Relaxed structures from a DFT study of Ti on As's site in As2Te3 (C2/m)

They can include metastable forms and reference structures, such as a clean host or a free molecule. Learned potentials proposed many of the starting structures, and made any amorphous part.

A periodic cell (As19Te30Ti, atomic moments summing to 0.8 μB), relaxed in r2SCAN+rVV10 with forces of up to 0.13 eV/Å left:
50
Lattice="-0.8559 0 9.9521 7.3066 -10.0542 0.0239 7.3066 10.0542 0.0239" pbc="T T T"
Te 5.477 1.948 0.248
Te 5.413 -2.008 0.304
Te 5.406 6.04 0.344
Te 5.368 -6.091 0.417
Te 12.669 0.014 0.486
As 10.151 -3.959 1.366
As 2.9 -2.044 1.401
As 3.006 1.949 1.432
As 10.143 0.023 1.471
As 10.136 4.002 1.455
Te 7.343 -0.04 2.608
Te 7.385 4.058 2.623
Te 7.469 -4.116 2.736
Te 7.5 8.05 2.808
Te 7.626 -8.022 2.878
Te 3.656 -4.095 3.367
Te 10.866 -2.007 3.44
Te 3.748 -0.059 3.381
Te 10.782 2 3.462
Te 3.845 4.012 3.456
As 8.348 -2.036 4.146
As 8.242 1.995 4.125
As 1.27 -0.033 4.279
As 8.491 6.013 4.257
As 8.66 -6.075 4.39
As 5.114 2.208 5.412
As 5.243 -2.123 5.739
As 5.262 6.117 5.742
As 5.395 -6.072 5.829
As 12.676 0.003 5.85
Te 2.729 -2.051 6.626
Te 10.188 0.001 6.622
Te 2.742 1.946 6.596
Te 10.199 3.965 6.627
Te 10.105 -3.978 6.662
Te 6.094 0.029 7.022
Te 6.255 4.023 7.047
Te 6.345 -4.038 7.294
Te 6.323 8.049 7.328
Te 6.353 -8.063 7.358
Ti 3.644 -0.047 8.409
As 3.597 4.098 8.539
As 3.622 -4.159 8.624
As 10.931 -1.941 8.628
As 10.887 1.969 8.606
Te 8.39 -2.014 9.639
Te 8.357 1.96 9.593
Te 8.385 6 9.613
Te 8.412 -6.058 9.655
Te 1.182 0.007 9.669

A periodic cell (As39Te60Ti, atomic moments summing to 0.8 μB), relaxed in r2SCAN+rVV10:
100
Lattice="-14.6132 0 -0.0479 -6.4507 10.0542 -9.9761 -6.4507 -10.0542 -9.9761" pbc="T T T"
Te -14.837 0.007 -19.646
As -17.377 0.019 -18.581
Te -12.665 -1.995 -17.091
Te -19.986 0.011 -17.123
Te -12.662 2.021 -17.08
Te -16.46 -2.004 -16.652
Te -23.757 -0.004 -16.671
Te -16.459 2.007 -16.649
As -11.605 -4.032 -15.617
As -18.897 -2.002 -15.625
As -11.568 0.012 -15.578
As -18.896 2.021 -15.622
As -11.603 4.067 -15.602
As -22.403 -2.062 -14.49
As -22.441 2.075 -14.537
As -15.136 -4.039 -14.411
As -15.111 -0.008 -14.374
As -15.139 4.018 -14.404
Te -17.565 -4.008 -13.37
Te -17.558 0 -13.365
Te -17.574 4.014 -13.369
Te -10.251 -6.028 -13.336
Te -10.182 -1.964 -13.333
Te -10.21 1.967 -13.342
Te -10.273 6.056 -13.34
Te -21.356 4.041 -12.975
Te -14.046 -6.035 -12.902
Te -21.335 -4.037 -12.933
Te -14.041 -2.017 -12.875
Te -21.421 0.008 -12.943
Te -14.047 2.005 -12.875
Te -14.058 6.024 -12.898
Ti -9.296 0.005 -11.514
As -16.651 2.002 -11.452
As -9.357 -8.05 -11.412
As -16.649 -6.034 -11.433
As -9.334 -4.058 -11.389
As -16.633 -2.016 -11.448
As -9.343 4.051 -11.414
As -16.658 6.022 -11.442
As -9.356 8.049 -11.414
Te -19.187 -6.026 -10.352
Te -19.192 -2.005 -10.376
Te -19.207 2.018 -10.382
Te -19.2 6.036 -10.363
Te -11.888 -8.032 -10.334
Te -11.876 -4.006 -10.331
Te -11.84 0.001 -10.334
Te -11.88 4.022 -10.34
Te -11.891 8.049 -10.334
Te -15.687 -8.041 -9.705
Te -8.379 -6.037 -9.679
Te -15.681 -4.013 -9.703
Te -8.391 -1.96 -9.732
Te -15.682 0.008 -9.698
Te -8.398 1.986 -9.749
Te -15.688 4.021 -9.711
Te -8.382 6.046 -9.703
Te -15.687 8.04 -9.706
As -18.228 -3.957 -8.653
As -18.207 0.031 -8.653
As -18.226 -8.032 -8.621
As -10.916 -6.015 -8.588
As -10.913 -1.97 -8.608
As -10.924 2.015 -8.626
As -18.228 4.012 -8.646
As -10.916 6.057 -8.594
As -18.228 8.048 -8.633
Te -6.241 -4.004 -7.159
Te -6.246 0.022 -7.158
Te -6.236 4.038 -7.154
Te -13.514 6.043 -7.155
Te -13.52 -6.024 -7.147
Te -13.511 -2.003 -7.128
Te -13.514 2.036 -7.139
Te -17.307 -6.019 -6.651
Te -17.332 -1.99 -6.696
Te -9.986 0.008 -6.661
Te -17.323 2.014 -6.716
Te -9.99 4.034 -6.654
Te -17.319 6.03 -6.685
Te -10.005 -4.023 -6.639
As -5.171 -1.976 -5.656
As -5.154 2.02 -5.654
As -12.439 -4.008 -5.62
As -12.425 0.021 -5.639
As -12.421 4.042 -5.629
As -16.001 -3.993 -4.458
As -8.699 -2.016 -4.431
As -15.97 0.006 -4.42
As -8.69 2.007 -4.431
As -15.969 4.001 -4.42
Te -11.135 -2.004 -3.401
Te -3.814 0.016 -3.376
Te -11.124 2.022 -3.398
Te -14.906 -1.995 -2.926
Te -7.606 -0.005 -2.922
Te -14.892 2.003 -2.908
As -10.198 -0.008 -1.458
Te -12.74 0.015 -0.368

A periodic cell (As19Te30Ti, charge +1), relaxed in HSE06:
50
Lattice="-0.8559 0 9.9521 7.3066 -10.0542 0.0239 7.3066 10.0542 0.0239" pbc="T T T"
Te 5.461 -1.979 0.245
Te 5.462 1.978 0.241
Te 5.385 6.076 0.349
Te 5.379 -6.074 0.352
Te 12.68 0 0.453
As 10.166 -3.916 1.376
As 3.041 2.082 1.445
As 10.159 3.918 1.374
As 3.042 -2.077 1.453
As 10.192 0.002 1.477
Te 7.391 -0.002 2.598
Te 7.459 -4.069 2.695
Te 7.456 4.065 2.696
Te 7.617 -8.038 2.865
Te 7.617 8.035 2.866
Te 3.73 -4.037 3.428
Te 3.784 -0.004 3.415
Te 3.732 4.031 3.428
Te 10.832 -1.999 3.461
Te 10.83 1.994 3.46
As 8.322 -2.003 4.131
As 8.321 1.999 4.131
As 8.572 -6.045 4.322
As 1.336 -0.001 4.304
As 8.569 6.041 4.322
As 5.039 -2.109 5.579
As 5.042 2.107 5.582
As 5.286 -6.084 5.771
As 12.659 0.002 5.823
As 5.284 6.086 5.767
Te 10.195 0 6.633
Te 10.132 -3.972 6.664
Te 2.658 -1.991 6.682
Te 2.659 1.987 6.68
Te 10.134 3.97 6.666
Te 6.22 -4.006 7.121
Te 5.935 -0.002 7.089
Te 6.222 4.008 7.117
Te 6.29 -8.053 7.308
Te 6.29 8.054 7.303
Ti 3.549 -0.001 8.51
As 3.586 -4.176 8.57
As 10.928 -1.933 8.6
As 10.928 1.935 8.604
As 3.592 4.178 8.569
Te 8.411 -1.986 9.633
Te 8.41 1.98 9.633
Te 8.439 -6.017 9.696
Te 1.198 -0.004 9.713
Te 8.433 6.013 9.696

A periodic cell (As19Te30Ti, net moment 1 μB), relaxed in HSE06:
50
Lattice="-0.8559 0 9.9521 7.3066 -10.0542 0.0239 7.3066 10.0542 0.0239" pbc="T T T"
Te 5.456 -2.002 0.291
Te 5.429 2.01 0.313
Te 5.363 -6.072 0.358
Te 5.362 6.078 0.362
Te 12.656 0.002 0.451
As 10.155 -3.962 1.399
As 2.987 -2.001 1.43
As 2.966 1.997 1.448
As 10.156 3.981 1.393
As 10.175 0.008 1.453
Te 7.367 0.008 2.592
Te 7.447 -4.093 2.69
Te 7.437 4.088 2.688
Te 7.6 8.036 2.839
Te 7.584 -8.046 2.854
Te 3.713 -4.071 3.403
Te 10.808 -1.988 3.444
Te 3.755 0.003 3.405
Te 10.819 1.998 3.433
Te 3.734 4.07 3.435
As 8.305 -2.004 4.111
As 8.316 2.012 4.109
As 8.577 -6.037 4.298
As 1.303 -0.006 4.28
As 8.567 6.031 4.295
As 5.176 -2.126 5.616
As 5.12 2.098 5.647
As 5.294 -6.072 5.792
As 12.628 -0.002 5.835
As 5.276 6.053 5.787
Te 2.765 -1.997 6.636
Te 10.161 0.002 6.624
Te 10.132 -3.978 6.665
Te 2.704 2.002 6.654
Te 10.145 3.981 6.66
Te 6.088 -0.027 7.052
Te 6.276 -4.028 7.187
Te 6.258 4.006 7.185
Te 6.286 -8.06 7.306
Te 6.286 8.049 7.292
Ti 3.644 0.003 8.454
As 3.608 -4.112 8.591
As 10.892 -1.966 8.586
As 10.882 1.96 8.593
As 3.599 4.117 8.62
Te 8.396 -2.008 9.63
Te 8.385 2.002 9.624
Te 8.419 -6.042 9.684
Te 1.171 0.014 9.742
Te 8.431 6.052 9.659

A periodic cell (As19Te30Ti, charge -1), relaxed in HSE06:
50
Lattice="-0.8559 0 9.9521 7.3066 -10.0542 0.0239 7.3066 10.0542 0.0239" pbc="T T T"
Te 5.481 1.85 0.145
Te 5.483 -2.081 0.28
Te 5.297 -6.123 0.433
Te 5.318 6.057 0.354
Te 12.559 -0.023 0.452
As 3.009 -2.029 1.342
As 10.133 -4.075 1.41
As 3.08 1.86 1.351
As 10.062 -0.018 1.453
As 10.109 4.031 1.487
Te 7.373 4.074 2.633
Te 7.432 -4.123 2.731
Te 7.345 -0.03 2.665
Te 7.613 -8.074 2.762
Te 7.547 8.062 2.754
Te 3.638 -4.091 3.342
Te 3.738 4.078 3.322
Te 10.787 -2.004 3.41
Te 3.768 -0.062 3.359
Te 10.767 2.005 3.436
As 8.267 2.033 4.111
As 8.595 -6.102 4.244
As 8.321 -2.052 4.171
As 1.311 -0.027 4.209
As 8.474 6.054 4.204
As 5.313 2.458 5.607
As 12.625 0.009 5.836
As 5.212 6.221 5.759
As 5.392 -6.123 5.873
As 5.223 -1.982 6.372
Te 2.645 -2.041 6.589
Te 10.143 0.012 6.596
Te 2.929 1.939 6.597
Te 10.194 3.962 6.631
Te 10.06 -4.006 6.66
Te 6.306 0.484 6.991
Te 6.304 4.29 7.181
Te 6.304 -8.138 7.34
Te 6.243 8.097 7.323
Te 6.299 -4.284 7.492
Ti 3.973 -0.272 8.187
As 10.795 -1.977 8.627
As 10.774 1.911 8.609
As 3.584 4.066 8.563
As 3.605 -4.267 8.653
Te 1.477 -0.037 9.496
Te 8.318 -2.018 9.637
Te 8.303 1.989 9.619
Te 8.439 -6.128 9.654
Te 8.372 5.997 9.657

A periodic cell (As19Te30Ti, charge -2, net moment 1 μB), relaxed in HSE06:
50
Lattice="-0.8559 0 9.9521 7.3066 -10.0542 0.0239 7.3066 10.0542 0.0239" pbc="T T T"
Te 5.466 1.875 0.201
Te 5.463 -2.07 0.314
Te 5.297 -6.107 0.42
Te 5.321 6.061 0.363
Te 12.561 -0.023 0.474
As 2.98 -2.024 1.33
As 10.129 -4.089 1.401
As 3.049 1.864 1.383
As 10.059 -0.016 1.451
As 10.111 4.052 1.475
Te 7.371 4.091 2.641
Te 7.42 -4.142 2.721
Te 7.328 -0.024 2.676
Te 7.608 -8.052 2.763
Te 7.52 8.06 2.771
Te 3.64 -4.108 3.348
Te 3.724 4.089 3.321
Te 10.765 -2.002 3.413
Te 3.748 -0.055 3.369
Te 10.765 2 3.426
As 8.267 2.045 4.098
As 8.585 -6.082 4.246
As 8.295 -2.054 4.16
As 1.29 -0.033 4.205
As 8.488 6.064 4.213
As 5.361 2.386 5.589
As 5.23 6.199 5.781
As 5.412 -6.141 5.885
As 12.637 -0.011 5.854
As 5.27 -1.994 6.251
Te 2.687 -2.07 6.542
Te 10.151 0.009 6.593
Te 2.95 1.973 6.572
Te 10.218 3.959 6.636
Te 10.08 -4.002 6.666
Te 6.346 0.44 7.01
Te 6.322 4.234 7.165
Te 6.323 -8.153 7.345
Te 6.258 8.071 7.332
Te 6.29 -4.244 7.442
Ti 3.924 -0.212 8.228
As 3.628 -4.213 8.645
As 10.796 -1.987 8.641
As 10.774 1.924 8.611
As 3.602 4.028 8.568
Te 8.44 -6.133 9.634
Te 8.311 -2.018 9.631
Te 1.396 -0.033 9.556
Te 8.304 2.002 9.601
Te 8.375 6.013 9.647

A periodic cell (As19Te30Ti, charge -1, net moment 2 μB), relaxed in HSE06:
50
Lattice="-0.8559 0 9.9521 7.3066 -10.0542 0.0239 7.3066 10.0542 0.0239" pbc="T T T"
Te 5.411 -2.017 0.315
Te 5.451 1.954 0.274
Te 5.357 6.051 0.346
Te 5.335 -6.092 0.402
Te 12.618 -0.003 0.464
As 10.143 -4.016 1.366
As 2.916 -2.019 1.37
As 10.119 0.001 1.44
As 3.012 1.948 1.434
As 10.135 4.013 1.446
Te 7.341 -0.035 2.622
Te 7.39 4.073 2.648
Te 7.442 -4.123 2.699
Te 7.594 -8.039 2.809
Te 7.513 8.046 2.77
Te 3.626 -4.106 3.353
Te 10.809 -2.009 3.416
Te 3.703 -0.049 3.381
Te 10.763 1.988 3.428
Te 3.727 4.045 3.373
As 8.322 -2.046 4.114
As 8.261 2.003 4.094
As 1.245 -0.024 4.219
As 8.476 6.032 4.215
As 8.584 -6.056 4.277
As 5.237 2.167 5.609
As 5.297 -2.12 5.826
As 5.325 6.113 5.803
As 5.412 -6.083 5.877
As 12.693 0 5.869
Te 10.167 -3.995 6.646
Te 2.804 -2.037 6.626
Te 10.21 -0.003 6.606
Te 2.819 1.98 6.604
Te 10.232 3.972 6.637
Te 6.183 0.074 7.061
Te 6.303 4.04 7.152
Te 6.334 -4.06 7.341
Te 6.314 8.056 7.327
Te 6.336 -8.088 7.354
Ti 3.693 -0.035 8.409
As 3.619 -4.143 8.645
As 10.883 -1.957 8.618
As 10.84 1.959 8.598
As 3.602 4.095 8.563
Te 8.43 -6.073 9.641
Te 8.376 -2.018 9.62
Te 8.348 1.982 9.591
Te 8.397 6.011 9.631
Te 1.188 -0.01 9.68

A periodic cell (As19Te30Ti, charge -2, net moment 3 μB), relaxed in HSE06:
50
Lattice="-0.8559 0 9.9521 7.3066 -10.0542 0.0239 7.3066 10.0542 0.0239" pbc="T T T"
Te 5.456 1.877 0.226
Te 5.462 -2.078 0.334
Te 5.373 6.048 0.33
Te 5.343 -6.096 0.396
Te 12.593 -0.015 0.433
As 10.189 -4.082 1.391
As 2.953 -2.014 1.351
As 10.08 -0.034 1.406
As 3.017 1.889 1.378
As 10.147 4.022 1.508
Te 7.412 4.104 2.63
Te 7.466 -4.164 2.73
Te 7.355 -0.076 2.68
Te 7.593 -8.047 2.776
Te 7.518 8.061 2.753
Te 3.633 -4.091 3.39
Te 10.816 -2.016 3.375
Te 3.725 -0.063 3.373
Te 10.774 1.98 3.445
Te 3.751 4.058 3.356
As 8.35 -2.096 4.149
As 8.262 2.016 4.074
As 8.595 -6.083 4.245
As 1.255 -0.026 4.185
As 8.465 6.046 4.193
As 5.441 2.186 5.679
As 5.313 -6.01 5.835
As 12.638 0.031 5.849
As 5.212 6.112 5.757
As 5.027 -1.852 6.094
Te 10.163 0.008 6.593
Te 2.992 1.922 6.573
Te 10.081 -4.018 6.666
Te 2.507 -2.117 6.68
Te 10.162 3.984 6.656
Te 6.484 0.326 7.225
Te 6.343 4.166 7.172
Te 6.304 -8.032 7.298
Te 6.223 -3.966 7.305
Te 6.22 8.054 7.303
Ti 3.886 -0.23 8.234
As 10.82 -1.983 8.581
As 10.816 1.969 8.614
As 3.649 3.991 8.591
As 3.596 -4.166 8.67
Te 8.463 -6.119 9.616
Te 8.332 -2.044 9.626
Te 1.367 -0.024 9.589
Te 8.329 2.039 9.623
Te 8.378 6.004 9.675

A periodic cell (As19Te30Ti, charge -2, net moment 1 μB), relaxed in HSE06:
50
Lattice="-0.8559 0 9.9521 7.3066 -10.0542 0.0239 7.3066 10.0542 0.0239" pbc="T T T"
Te 5.466 1.862 0.163
Te 5.458 -2.078 0.276
Te 5.295 -6.093 0.433
Te 5.334 6.053 0.372
Te 12.568 -0.027 0.481
As 2.979 -2.011 1.312
As 3.046 1.846 1.329
As 10.163 -4.106 1.434
As 10.052 -0.034 1.434
As 10.114 4.044 1.531
Te 7.327 -0.035 2.632
Te 7.377 4.091 2.642
Te 7.414 -4.138 2.706
Te 7.594 -8.06 2.763
Te 7.53 8.077 2.816
Te 3.766 -0.051 3.339
Te 3.714 4.079 3.309
Te 3.66 -4.098 3.357
Te 10.765 -2.007 3.418
Te 10.765 1.999 3.443
As 8.287 -2.054 4.146
As 8.261 2.028 4.083
As 8.569 -6.088 4.235
As 1.321 -0.014 4.224
As 8.511 6.069 4.242
As 5.386 2.386 5.595
As 5.244 6.226 5.798
As 5.351 -6.133 5.883
As 12.685 0 5.896
As 5.183 -1.985 6.273
Te 2.603 -2.092 6.516
Te 10.19 0.01 6.591
Te 2.969 1.957 6.554
Te 10.088 -3.988 6.665
Te 10.16 3.939 6.653
Te 6.417 0.501 7.021
Te 6.322 4.249 7.175
Te 6.33 -8.103 7.373
Te 6.233 -4.219 7.432
Te 6.281 8.074 7.384
Ti 3.962 -0.258 8.163
As 3.569 -4.239 8.644
As 10.796 -1.987 8.633
As 10.779 1.919 8.647
As 3.607 4.022 8.563
Te 1.424 -0.056 9.489
Te 8.443 -6.112 9.62
Te 8.318 -2.004 9.616
Te 8.31 1.991 9.631
Te 8.343 5.996 9.675

A periodic cell (As19Te30Ti, charge +1), relaxed in DD-RSH-CAM:
50
Lattice="-0.8559 0 9.9521 7.3066 -10.0542 0.0239 7.3066 10.0542 0.0239" pbc="T T T"
Te 5.47 -1.974 0.245
Te 5.472 1.973 0.241
Te 5.394 -6.075 0.36
Te 5.4 6.076 0.356
Te 12.695 -0.001 0.465
As 10.156 -3.919 1.38
As 3.018 2.076 1.447
As 10.15 3.92 1.378
As 3.018 -2.073 1.454
As 10.181 0.001 1.478
Te 7.381 -0.002 2.597
Te 7.447 -4.072 2.691
Te 7.444 4.069 2.691
Te 7.625 -8.036 2.865
Te 7.625 8.033 2.865
Te 3.75 -4.043 3.437
Te 3.802 -0.004 3.423
Te 3.753 4.037 3.437
Te 10.835 -2.001 3.475
Te 10.833 1.997 3.473
As 8.311 -2.008 4.142
As 8.31 2.003 4.141
As 8.577 -6.045 4.341
As 1.34 -0.001 4.323
As 8.574 6.04 4.341
As 5.028 -2.114 5.558
As 5.032 2.112 5.56
As 5.288 -6.081 5.759
As 12.67 0.003 5.813
As 5.286 6.082 5.755
Te 10.195 0 6.619
Te 10.121 -3.968 6.658
Te 2.638 -1.991 6.682
Te 2.639 1.987 6.68
Te 10.122 3.967 6.66
Te 6.22 -4.001 7.126
Te 5.944 -0.002 7.08
Te 6.222 4.003 7.122
Te 6.3 -8.048 7.312
Te 6.3 8.049 7.308
Ti 3.571 -0.001 8.496
As 3.6 -4.17 8.568
As 10.941 -1.933 8.595
As 10.941 1.935 8.599
As 3.606 4.172 8.566
Te 8.398 -1.984 9.623
Te 8.397 1.977 9.623
Te 8.424 -6.018 9.689
Te 1.197 -0.004 9.712
Te 8.418 6.014 9.688

A periodic cell (As19Te30Ti, net moment 1 μB), relaxed in DD-RSH-CAM:
50
Lattice="-0.8559 0 9.9521 7.3066 -10.0542 0.0239 7.3066 10.0542 0.0239" pbc="T T T"
Te 5.462 -1.987 0.25
Te 5.442 1.994 0.285
Te 5.399 -6.065 0.363
Te 5.406 6.079 0.378
Te 12.702 0.009 0.494
As 10.171 -3.924 1.427
As 2.96 -2.03 1.408
As 10.178 0.011 1.444
As 2.95 2.018 1.436
As 10.169 3.955 1.409
Te 7.359 0.006 2.554
Te 7.463 -4.09 2.687
Te 7.439 4.085 2.669
Te 7.625 -8.034 2.915
Te 7.635 8.03 2.887
Te 3.758 -4.096 3.412
Te 3.827 -0.003 3.418
Te 10.806 -1.97 3.482
Te 10.806 1.991 3.466
Te 3.795 4.089 3.477
As 8.28 -1.989 4.118
As 8.281 2.005 4.105
As 1.373 -0.008 4.344
As 8.604 6.018 4.334
As 8.621 -6.025 4.358
As 5.06 -2.094 5.52
As 4.989 2.091 5.538
As 5.269 -6.072 5.753
As 5.239 6.037 5.753
As 12.723 -0.005 5.862
Te 2.654 -2.029 6.608
Te 10.237 0.003 6.625
Te 2.594 2.019 6.645
Te 10.102 -3.948 6.697
Te 10.122 3.95 6.675
Te 5.998 -0.022 6.995
Te 6.22 -3.997 7.112
Te 6.201 3.971 7.118
Te 6.316 -8.024 7.335
Te 6.319 8.011 7.318
Ti 3.59 -0.007 8.431
As 3.624 -4.129 8.562
As 10.95 -1.959 8.597
As 10.939 1.951 8.611
As 3.627 4.129 8.628
Te 8.415 -2.004 9.627
Te 8.4 1.987 9.611
Te 8.413 -6.022 9.712
Te 8.418 6.037 9.662
Te 1.127 0.019 9.779

A periodic cell (As19Te30Ti, charge -1), relaxed in DD-RSH-CAM:
50
Lattice="-0.8559 0 9.9521 7.3066 -10.0542 0.0239 7.3066 10.0542 0.0239" pbc="T T T"
Te 5.495 1.844 0.144
Te 5.494 -2.075 0.278
Te 5.308 -6.128 0.441
Te 5.331 6.06 0.359
Te 12.572 -0.022 0.46
As 10.117 -4.063 1.41
As 2.997 -2.034 1.352
As 3.075 1.873 1.369
As 10.052 -0.015 1.461
As 10.094 4.027 1.485
Te 7.358 4.073 2.621
Te 7.421 -4.13 2.729
Te 7.334 -0.032 2.672
Te 7.549 8.061 2.749
Te 7.616 -8.071 2.761
Te 3.648 -4.088 3.345
Te 3.762 4.07 3.334
Te 10.793 -2.007 3.422
Te 3.779 -0.067 3.37
Te 10.768 2.01 3.446
As 8.253 2.04 4.122
As 8.313 -2.059 4.188
As 1.311 -0.03 4.225
As 8.473 6.056 4.218
As 8.598 -6.105 4.263
As 5.321 2.44 5.58
As 5.206 6.215 5.744
As 12.632 0.007 5.825
As 5.405 -6.108 5.862
As 5.22 -1.966 6.352
Te 2.619 -2.042 6.591
Te 10.138 0.011 6.579
Te 2.923 1.925 6.592
Te 10.191 3.965 6.617
Te 10.043 -4.007 6.653
Te 6.322 0.47 7.014
Te 6.305 4.272 7.175
Te 6.31 -8.132 7.341
Te 6.248 8.087 7.327
Te 6.316 -4.261 7.492
Ti 3.954 -0.265 8.196
As 3.62 -4.262 8.646
As 10.81 -1.972 8.618
As 10.79 1.916 8.605
As 3.593 4.067 8.558
Te 1.467 -0.032 9.489
Te 8.424 -6.128 9.65
Te 8.312 -2.019 9.631
Te 8.291 1.987 9.606
Te 8.361 5.993 9.643

A periodic cell (As19Te30Ti, charge -2, net moment 1 μB), relaxed in DD-RSH-CAM:
50
Lattice="-0.8559 0 9.9521 7.3066 -10.0542 0.0239 7.3066 10.0542 0.0239" pbc="T T T"
Te 5.479 1.875 0.206
Te 5.479 -2.074 0.328
Te 5.309 -6.115 0.425
Te 5.332 6.066 0.367
Te 12.576 -0.022 0.484
As 2.969 -2.028 1.34
As 10.113 -4.077 1.402
As 3.038 1.881 1.4
As 10.047 -0.014 1.459
As 10.095 4.046 1.472
Te 7.356 4.094 2.63
Te 7.41 -4.156 2.722
Te 7.316 -0.027 2.68
Te 7.61 -8.045 2.762
Te 7.519 8.059 2.761
Te 3.649 -4.105 3.348
Te 3.746 4.082 3.333
Te 10.771 -2.004 3.424
Te 3.759 -0.06 3.379
Te 10.766 2.005 3.437
As 8.252 2.052 4.104
As 8.286 -2.062 4.171
As 1.289 -0.038 4.216
As 8.488 6.07 4.224
As 8.589 -6.085 4.27
As 5.362 2.362 5.575
As 12.649 -0.012 5.844
As 5.225 6.19 5.768
As 5.427 -6.125 5.876
As 5.277 -1.992 6.206
Te 2.677 -2.069 6.542
Te 10.15 0.007 6.575
Te 2.931 1.969 6.564
Te 10.218 3.963 6.624
Te 10.065 -3.999 6.659
Te 6.367 0.411 7.021
Te 6.326 4.213 7.163
Te 6.333 -8.144 7.346
Te 6.263 8.059 7.333
Te 6.307 -4.214 7.444
Ti 3.903 -0.2 8.246
As 3.64 -4.211 8.641
As 10.811 -1.979 8.632
As 10.792 1.925 8.609
As 3.613 4.037 8.564
Te 8.426 -6.13 9.628
Te 8.304 -2.017 9.628
Te 1.369 -0.025 9.56
Te 8.292 2.002 9.586
Te 8.364 6.009 9.631

A periodic cell (As19Te30Ti, charge -1, net moment 2 μB), relaxed in DD-RSH-CAM:
50
Lattice="-0.8559 0 9.9521 7.3066 -10.0542 0.0239 7.3066 10.0542 0.0239" pbc="T T T"
Te 5.431 -2.023 0.326
Te 5.459 1.95 0.275
Te 5.349 -6.099 0.407
Te 5.37 6.055 0.35
Te 12.63 -0.001 0.476
As 10.131 -4.012 1.367
As 2.909 -2.024 1.379
As 10.106 0.002 1.445
As 2.995 1.956 1.445
As 10.123 4.007 1.443
Te 7.329 -0.037 2.617
Te 7.378 4.08 2.639
Te 7.432 -4.134 2.695
Te 7.594 -8.033 2.811
Te 7.511 8.044 2.764
Te 3.635 -4.103 3.357
Te 10.813 -2.011 3.425
Te 3.714 -0.051 3.392
Te 10.763 1.992 3.443
Te 3.747 4.047 3.384
As 8.311 -2.052 4.121
As 8.246 2.007 4.1
As 1.242 -0.025 4.232
As 8.474 6.035 4.229
As 8.588 -6.055 4.3
As 5.225 2.163 5.59
As 5.302 -2.117 5.812
As 5.327 6.107 5.793
As 5.421 -6.076 5.865
As 12.704 0 5.859
Te 10.156 -3.991 6.639
Te 2.792 -2.036 6.627
Te 10.208 -0.003 6.59
Te 2.794 1.983 6.597
Te 10.229 3.973 6.625
Te 6.202 0.073 7.053
Te 6.305 4.028 7.157
Te 6.345 -4.054 7.349
Te 6.324 8.05 7.33
Te 6.346 -8.082 7.359
Ti 3.695 -0.036 8.412
As 3.633 -4.144 8.638
As 10.897 -1.954 8.612
As 10.855 1.957 8.595
As 3.613 4.093 8.558
Te 8.415 -6.074 9.634
Te 8.366 -2.014 9.612
Te 8.336 1.982 9.579
Te 8.387 6.009 9.62
Te 1.173 -0.004 9.678

A periodic cell (As19Te30Ti, charge -2, net moment 3 μB), relaxed in DD-RSH-CAM:
50
Lattice="-0.8559 0 9.9521 7.3066 -10.0542 0.0239 7.3066 10.0542 0.0239" pbc="T T T"
Te 5.468 1.87 0.221
Te 5.478 -2.076 0.343
Te 5.386 6.052 0.335
Te 5.355 -6.103 0.401
Te 12.605 -0.012 0.442
As 10.176 -4.072 1.39
As 2.944 -2.018 1.362
As 10.065 -0.028 1.411
As 3.012 1.905 1.396
As 10.138 4.019 1.506
Te 7.392 4.107 2.613
Te 7.453 -4.163 2.725
Te 7.338 -0.08 2.679
Te 7.515 8.05 2.749
Te 7.594 -8.045 2.777
Te 3.646 -4.087 3.395
Te 10.822 -2.015 3.387
Te 3.736 -0.067 3.388
Te 3.77 4.056 3.366
Te 10.776 1.984 3.459
As 8.247 2.022 4.082
As 8.345 -2.101 4.168
As 1.254 -0.03 4.203
As 8.466 6.043 4.21
As 8.598 -6.08 4.264
As 5.436 2.168 5.676
As 5.208 6.106 5.742
As 5.323 -6.006 5.82
As 12.656 0.029 5.84
As 5.035 -1.845 6.079
Te 10.166 0.007 6.574
Te 2.964 1.923 6.565
Te 10.158 3.983 6.645
Te 10.065 -4.016 6.659
Te 2.488 -2.118 6.666
Te 6.519 0.314 7.226
Te 6.345 4.157 7.175
Te 6.313 -8.027 7.301
Te 6.235 -3.957 7.306
Te 6.228 8.043 7.31
Ti 3.879 -0.222 8.24
As 10.835 -1.976 8.575
As 10.829 1.967 8.605
As 3.657 3.996 8.582
As 3.611 -4.167 8.658
Te 8.447 -6.118 9.612
Te 8.319 -2.044 9.62
Te 1.355 -0.017 9.589
Te 8.312 2.039 9.611
Te 8.369 6 9.662

A periodic cell (As19Te30Ti, charge -2, net moment 1 μB), relaxed in DD-RSH-CAM:
50
Lattice="-0.8559 0 9.9521 7.3066 -10.0542 0.0239 7.3066 10.0542 0.0239" pbc="T T T"
Te 5.432 -1.986 0.296
Te 5.418 1.966 0.301
Te 5.368 -6.106 0.417
Te 5.305 6.062 0.428
Te 12.605 -0.02 0.539
As 10.055 -4.019 1.401
As 2.923 -2.028 1.358
As 10.052 0 1.429
As 2.941 1.97 1.442
As 10.125 4.005 1.423
Te 7.23 0.002 2.534
Te 7.291 -4.123 2.615
Te 7.332 4.099 2.594
Te 7.489 8.027 2.739
Te 7.505 -8.071 2.77
Te 3.617 -4.122 3.343
Te 3.584 4.098 3.341
Te 3.669 -0.022 3.389
Te 10.66 -2.005 3.453
Te 10.689 1.975 3.451
As 8.137 -2.033 4.055
As 8.164 2.021 4.053
As 8.419 -6.043 4.228
As 1.195 -0.041 4.206
As 8.442 6.009 4.193
As 5.326 2.214 5.703
As 5.374 -2.151 5.815
As 5.555 -6.183 5.909
As 5.487 6.146 5.912
As 12.895 -0.051 5.976
Te 10.272 -3.966 6.617
Te 2.853 -2.051 6.614
Te 10.362 -0.018 6.552
Te 2.846 2.022 6.599
Te 10.339 3.938 6.606
Te 6.244 0.089 7.033
Te 6.413 -4.059 7.289
Te 6.377 4.042 7.279
Te 6.465 -8.101 7.46
Te 6.446 8.03 7.497
Ti 3.697 -0.016 8.397
As 3.691 -4.17 8.597
As 10.884 -1.957 8.648
As 10.896 1.927 8.601
As 3.599 4.128 8.585
Te 8.336 -1.982 9.545
Te 8.359 1.98 9.525
Te 8.374 -6.047 9.613
Te 1.17 -0.019 9.646
Te 8.426 5.99 9.592
